First-principles data

[PET-OMat-S (machine-learned potential)] 2H-silicon, +0.75% biaxial strain in the (0001) plane: mean atomic volume = 20.7 Å^3/atom [experiment: unstrained Si (Fd-3m): volume = 20.02 Å³/atom (298 K, diffraction)]
[r²SCAN] GaPV2O8 (C2/m), on the lattice of AlGaV2O8: total magnetic moment per atom = 0.17 μB/atom
[r2SCANh] LiScAuIn (F-43m): calculated minimum direct energy gap = 1.461 eV
[r2SCAN+SOC] Ti₆GaAs₂ (titanium gallium arsenide) (P6̄2m, #189): ΔHf = -0.79 eV/atom
[PBEsol] GaAl₂As₃ (gallium aluminum arsenide) (C222, #21) (remark: doubtful): effective mass of electrons = 0.11 m0
[evGW@r2SCAN] ScInSe₂ (scandium indium selenide) (P6₃/mmc, #194): calculated minimum direct energy gap = 2.558 eV
[PBEsol] Be₂ZnSe₂Te (I4̄m2, #119): static k value = 9.0
[HSE06] Ba₃Ag₂Cd₂As₄ (barium silver cadmium arsenide) (P3̄m1, #164) (remark: without LO-TO splitting): maximum zone-center phonon frequency (no LO-TO splitting) = 167 cm^-1
[PBEsol] Mo (Im-3m), -1.6% biaxial strain in the (110) plane: bulk resistivity at room temperature = 5.0 μΩ cm [experiment: unstrained Mo (Im-3m): resistivity = 5.4 μΩ cm (298 K)]
[PBEsol] Sr2CdSb2 (Cmc21), -1% uniaxial strain along [001] (remark: without LO-TO splitting): maximum zone-center phonon frequency (no LO-TO splitting) = 156 cm^-1
[r²SCAN] alpha-silver aluminate, +4.5% shear strain between [0001] and [11-20]: min. optical phonon freq. at Γ (imag. as negative) = 94.53 cm^-1, mean high-frequency relative permittivity = 5.298, directionally averaged long-wavelength refractive index = 2.302
[LDA] Si2STe3 (Cm) (remark: doubtful: the gap is so narrow that the bands may be inverted): effective mass of electrons = 0.39 m0
[PET-OMat-S (machine-learned potential)] Zn5S2Se2Te (I-4m2): VRH shear modulus G = 27.71 GPa, aggregate Young's modulus Y (VRH) = 71.53 GPa, elastic modulus C11 = 102.4 GPa, elastic modulus C12 = 24.62 GPa, elastic modulus C13 = 45.02 GPa, elastic modulus C33 = 78.42 GPa
[PBEsol] Pb₂ZnSeTe₂ (I4̄m2, #119): mean atomic volume = 36.8 Å^3/atom
[HISS+SOC] chalcopyrite CuGaS2 (I-42d), -1% uniaxial strain along [110]: mean atomic volume = 18.6 Å^3/atom [experiment: unstrained CuGaS2 (I-42d): volume = 18.72 Å³/atom (diffraction)]
[r2SCAN+D3(BJ)] Sc3Sb (Pm-3n): ΔHf = -0.58 eV/atom